| Formula | Symmetry | Case | Theory | Average volume per atom [Å3/atom] | lab value |
|---|---|---|---|---|---|
| Zr2WN4 | P-1 | - | hybrid DFT (HSE06) | 12.4 | - |
| WTiO5 | P4/nmm | - | r²SCAN+rVV10 | 13.4 | - |
| SrBa3O3 | P6_3/mmc | - | DFT (r2SCAN) | 24.1 | - |
| Ge3MoN3 | P2_1/c | - | DFT (r2SCAN) | 13.4 | - |
| Y3Si5ON9 | Pbcm | - | r²SCANh | 11.8 | volume = 11.82 Å³/atom (150 K, diffraction) |
| Ni4MgS5 | I4/mmm | - | r²SCAN+rVV10 | 18.8 | - |
| ScGdB4 | P6/mmm | - | DFT (r2SCAN) | 11.2 | - |
| Au4YP2F | P2_1/m | - | r²SCAN+rVV10 | 17.9 | - |
| BiAg2GeO5 | P-1 | - | r²SCAN+rVV10 | 13.8 | - |
| Ga2MgGeO6 | C2/c | - | DFT (r2SCAN) | 10.7 | - |
| La2TiAu4O2 | Cmce | no spin | DFT (r2SCAN) | 20.1 | - |
| Cr4GdNaS8 | Pmn2_1 | - | DFT (r2SCAN) | 17.9 | - |
| Ta3GaN6 | Cm | - | DFT (r2SCAN) | 13.9 | - |
| Be2MgH6 | C2/c | - | r²SCANh | 9.0 | - |
| AlNi2Fe6 | R-3 | - | DFT (r2SCAN) | 11.6 | - |
| Ru2TiP3 | C2/m | - | r²SCAN+rVV10 | 14.5 | - |
| Mn2GeTe4 | P-4m2 | - | r²SCAN+rVV10 | 30.2 | - |
| Fe3Co3Pt2 | Amm2 | - | DFT (r2SCAN) | 12.7 | - |
| TiGaAsO6 | P2_1/c | - | r²SCAN+rVV10 | 9.7 | - |
| monoclinic Y2O3 | C2/m | nonmagnetic calculation | r²SCAN+U | 13.8 | Y2O3 (Ia-3): volume = 14.89 Å³/atom (diffraction) |
| Sc2FeYO6 | Pna2_1 | - | r²SCAN+U | 12.5 | - |
| SnAl2ZnO5 | P-3 | - | r²SCAN+rVV10 | 11.5 | - |
| La3SrSbSe4 | P-1 | - | DFT (r2SCAN) | 34.5 | - |
| MgAlBO4 | Pnma | - | DFT (r2SCAN) | 8.7 | volume = 8.66 Å³/atom (diffraction) |